Computed values

Q: What does PET-OMat-S (machine-learned potential) give for the (11-20) surface of TlAgSe2 (space group R3m, rhombohedral) (8.7 Å thick film)?
A: The surface energy γ is 0.19 J/m2.

Q: What does r²SCAN give for Co6MgSi4Ge2 (space group P3m1, trigonal) (remark: doubtful: the cell and its end members may not have kept one structure)?
A: The enthalpy of mixing ΔH_mix from the P6/mmm end members MgCo6Ge6 and MgCo6Si6 is 0.668 meV per atom.

Task: estimate the GGA-PBE result for Sr_Ba in PbHgBa (space group C2/m, monoclinic) (25% Sr doping).
Answer: N(E) within ~0.4 eV of EF 0.356 states/eV per atom

Q: What does GGA-PBEsol give for Si_Sb (site 3 of 4) in a sheet of SnGeSb4Se8 (25% Si doping)?
A: The a-axis length is 3.868 Å, the unit-cell parameter b is 6.779 Å, the thickness d from the bottommost to the topmost atom is 10.41 Å, the average distance from the dopant site to its 6 nearest neighbors is 2.688 Å and the relative variation of the area per atom is -5.092 %.

Q: What does MACE-MPA-0 (machine-learned potential) give for Yb4SO3 (space group Pm-3m)?
A: The G_Hill is 47.05 GPa, the Hill-averaged Young's modulus is 122.3 GPa, the maximum zone-centre vibrational frequency of the computational cell is 348.4 cm⁻¹, the enthalpy of mixing ΔH_mix from the Fm-3m end members YbO and YbS is 304.1 meV per atom, the Hill-averaged Poisson ratio is 0.300 and the vL (polycrystal) is 4.026 km/s.

Task: estimate the LDA result for Na4Zn2SnGeO8 (space group P-1).
Answer: average volume per atom 10.6 A^3/atom

Task: estimate the GGA-PBE result for the (10-10) surface of SiC (space group P63/mmc) (5.0 Å film).
Answer: IP 5.80 eV
In the lab, SiC (cubic, F-43m) shows an ionisation energy of 7 eV (photoemission threshold).

Q: What does GGA-PBEsol give for Y_In (q = 0) in InScYN3 (space group P3m1, trigonal) (calculated in a cell of 24 atoms)?
A: The average nearest-neighbor outward relaxation at the defect site is 0.017 Å and the maximum atomic displacement in the host lattice is 0.040 Å.

Q: What does optB86b-vdW give for a sheet of 3R-MoSSe (space group R3m) (1 layer) (remark: doubtful)?
A: The effective mass of electrons is 0.55 m_e.

Task: estimate the r²SCAN result for the (010) surface of GaIn3As2Sb2 (space group Cm, monoclinic) (4.4 Å thick film).
Answer: average nearest-neighbor distance 2.566 Å, slab thickness d between the centres of the outermost atoms 2.955 Å and smallest interatomic separation 2.431 Å

Q: What does HSE06 give for the (100) surface of Al5As4Sb (space group I-4m2, tetragonal) (4.1 Å thick film)?
A: The calculated lowest direct band-gap energy E_dir is 2.154 eV.

Task: estimate the PET-OMAD-S (machine-learned potential) result for chalcopyrite AlCuS2.
Answer: heat of formation -0.84 eV/atom

Q: What does EAM (force field) give for Al3Ag (space group C2/m, monoclinic)?
A: The average volume per atom is 16.7 A^3/atom.

Q: What does rev-vdW-DF2 give for a 2D slab of InBr (space group Cmcm, orthorhombic) (3-layer)?
A: The IP is 4.66 eV.

Q: What does GGA-PBE give for the (100) surface of Sc4YN5 (space group C2/m, monoclinic) (13.9 Å thick film)?
A: The electron affinity (EA) is 3.57 eV.

Q: What does MACE-MPA-0 (machine-learned potential) give for Mo2NbTi (space group Imm2, orthorhombic)?
A: The average volume per atom is 16.4 A^3/atom.

Q: What does r²SCAN+D3(BJ) give for the (111) surface of Th3Y (space group Pm-3m, cubic) (8.6 Å thick film)?
A: The work function Φ is 3.68 eV.

Task: estimate the GGA-PBE result for the (010) surface of MoMn (space group Cmmm) (8.5 Å film) (remark: doubtful: it includes the strain energy of another functional's geometry).
Answer: surface energy γ 2.68 J/m2

Task: estimate the GLLB-SC result for the (11-20) surface of wurtzite GaP (space group P63mc) (3.9 Å film).
Answer: calculated lowest direct band-gap energy E_dir 3.480 eV
Experimentally, GaP (P63mc) has a band gap of 2.19 eV (nanostructure, film, 10 K, photoluminescence excitation).

Task: estimate the PET-MAD-S 1.6 (machine-learned potential) result for Ga substituting for C in Ge5C (space group I-4m2) (1 in 5).
Answer: ΔE_sub -2.97 eV

Q: What does SevenNet-l3i5+D3(BJ) (machine-learned potential) give for V_N (q = 0) (site 2 of 4) in SnGeSiN4 (space group Cc, monoclinic) (28-atom supercell, elemental reference states)?
A: The ΔEf is 1.70 eV.

Q: What does GGA-PBE give for V_Si (q = 0) in Ge4Si (space group C2/m, monoclinic) (30-atom simulation cell, Si-rich chemical potentials)?
A: The ΔEf is 2.41 eV.

Q: What does GGA-PBE give for Fe_Ni in NiPdPt2Si4 (space group Pm, monoclinic) (on 1 of 4 sublattice sites)?
A: The a-axis length is 5.479 Å, the unit-cell parameter b is 3.522 Å, the length of lattice vector c is 5.998 Å, the average distance from the dopant site to its 10 nearest neighbors is 2.576 Å and the change in average atomic volume is -0.426 %.

Q: What does GGA-PBEsol give for PdLi (space group P-6m2, hexagonal)?
A: The N(E) within ~0.4 eV of EF is 0.319 states/eV per atom.

Task: estimate the GGA-PBE result for the (010) surface of Li2ScBiS4 (space group C2/m) (3.8 Å film).
Answer: electron affinity (EA) 2.95 eV

Q: What does PW91 give for TiGeSi (space group Fdd2)?
A: The N(E) within ~0.2 eV of EF is 0.374 states/eV per atom.

Task: estimate the r²SCAN+D3(BJ) result for a 2D slab of Sb4SeTe5 (space group C2/m, monoclinic) (1 ML).
Answer: electron affinity (EA) 4.25 eV

Q: What does r²SCAN give for the (100) surface of Ti3CN2 (space group C2/m, monoclinic) (4.5 Å thick film)?
A: The average nearest-neighbor distance is 2.064 Å, the slab thickness d between the centres of the outermost atoms is 3.100 Å and the smallest interatomic separation is 2.016 Å.

Q: What does MACE-MPA-0 (machine-learned potential) give for the (001) surface of CsGaS2-mC16 (space group C2/c) (16.6 Å film)?
A: The surface energy γ is 0.37 J/m2.

Q: What does LDA give for the (010) surface of InSe (space group Pnnm, orthorhombic) (22.2 Å thick film)?
A: The surface energy γ is 0.61 J/m2.

Q: What does HSE06@PBE give for a thin film exposing the (10-10) face of GaSb (ca. 11 Å thick, outermost antimony exchanged for phosphorus)?
A: The IP is 5.17 eV.

Q: What does r²SCAN give for NiPtFe6 (space group P4/mmm, tetragonal)?
A: The N(E) within ~0.4 eV of EF is 0.676 states/eV per atom, the spin polarization near the Fermi level is -62.63 % and the maximum site-projected spin moment is 2.972 μ_B.